DFT results

orthorhombic Zr3HfS8 (Pmmm, #47) was studied in DFT (PBEsol) (remark: doubtful: it includes the strain energy of another functional's geometry), where its ΔH_f equals -1.34 eV atom⁻¹. orthorhombic NiErGe2 (Immm, #71) was studied in DFT (PBE), where its ΔH_f equals -0.69 eV atom⁻¹. Within DFT-LDA, tetragonal ZnCo6GeC2 (P4/mmm, #123) is found to have a ΔH_f of -0.13 eV atom⁻¹. half-Heusler YPdBi (F-43m) was studied in DFT (PBEsol), where its ΔH_f equals -0.98 eV atom⁻¹. Within DFT (PBEsol), monoclinic Ga3Al3P2As4 (Cm, #8) is found to have a ΔH_f of -0.40 eV atom⁻¹. hexagonal WVS4 (P-6m2, #187) was studied in PBE+D3(BJ), where its ΔH_f equals -0.98 eV atom⁻¹. Within DFT-LDA, tetragonal MgSnO2 (P4/nmm, #129) is found to have a ΔH_f of -2.10 eV atom⁻¹. Within PET-OMat-S (machine-learned potential), monoclinic Sn5Se4Te (C2/m, #12) is found to have a ΔH_f of -0.41 eV atom⁻¹. tetragonal W2SrBaO8 (I-4, #82) was studied in DFT-LDA, where its ΔH_f equals -3.06 eV atom⁻¹. rhombohedral AlGa7N2Sb6 (R3m, #160) was studied in DFT (PBE), where its ΔH_f equals 0.09 eV atom⁻¹. Within DFT (PBE), D022 vanadium trialuminide (I4/mmm, #139) (remark: doubtful: it includes the strain energy of another functional's geometry) is found to have a ΔH_f of -0.30 eV atom⁻¹. Measurements on it find a formation enthalpy of -111 kJ/mol (at 298 K, by calorimetry). scheelite sodium rhenate(VII) was studied in RPBE (remark: doubtful: it includes the strain energy of another functional's geometry), where its ΔH_f equals -1.70 eV atom⁻¹. In experiments on it, the formation enthalpy is -1042 kJ/mol (298.15 K).